First-principles data

H-phase Ti2AlN by r2SCAN+rVV10 => volume 13.0 Å³ per atom
CdIBr (No. 160) by r2SCAN+rVV10 => energy of formation -0.86 eV per atom
Y3C (No. 166) by r2SCAN+D4 (remark: the magnetic order is undecided) => net moment 0.15 μB per atom
CuAu-ordered In0.5Ga0.5P (No. 115) by HSE06 hybrid DFT => calculated least direct gap 1.75 eV, density 4.46 g/cm³, energy above competing phases 28 meV/atom [measured: In0.5Ga0.5P (alloy, F-43m): band gap = 1.9 eV (295 K)]
In5SnSb3Te (P1) by HSE06 hybrid DFT => calculated least direct gap 0.31 eV, calculated band gap with spin-orbit coupling 0.09 eV
Co5Si2B (No. 140), dilute Pd dopant by r2SCAN meta-GGA => heat of solution of Pd 0.60 eV, heat of solution of Pd at saturation 1.13 eV, change of volume by one atom of Pd 5.7 Å³
Dy2CdTe4 (Fd-3m) by HSE06 hybrid DFT (remark: 4f levels left out) => calculated band gap 0.62 eV
SrIrGa3 (Cmcm), (110) surface by BEEF-vdW, on RPBE's structures => adsorption energy of H by BEEF-vdW -0.05 eV, adsorption energy of S by BEEF-vdW -1.611 eV, adsorption energy of H less that of S by BEEF-vdW 1.56 eV
Zn7MnIn16O32 (No. 215) by r2SCANh (remark: the magnetic order is undecided) => largest atomic moment 4.13 μB, magnetisation 0.08 T
CaCu2Sn2 (C2/m), (40-1) surface by RPBE (remark: on (40−1), next to Cu) => barrier to splitting gaseous H2 in RPBE 1.05 eV, transition-state energy for splitting H2 in RPBE 1.05 eV, energy of H2's fragments side by side in RPBE 0.78 eV
Pd8Ge (I4/mmm), (411) surface by RPBE => surface energy 1.08 J/m²
NaY18Cu5Si6S42 (No. 146) by r2SCANh => calculated band gap with spin-orbit coupling 2.77 eV, density 3.95 g/cm³, energy above competing phases 19 meV/atom